DFT results

| compound | space group | method | result | experiment |
|---|---|---|---|---|
| SiTe2 | C2/c | r2SCAN+rVV10 | largest eigenvalue of κ_lat (r2SCAN, phonon BTE, T = 300 K) 1.32 W m⁻¹ K⁻¹ | - |
| Zr3ZnO | Cmcm | r2SCAN | ρ_ph(300 K) along the most conductive axis 28.18 uOhm cm | - |
| BaSn5 | P6/mmm | linear response in PBEsol | electron-phonon coupling strength 0.83 | electron–phonon coupling constant = 0.77 (single crystal, by McMillan's formula, McMillan equation with mu* = 0.15) |
| Ba2InTaO6 | Fm-3m | r2SCAN | E_f -2.99 eV per atom | - |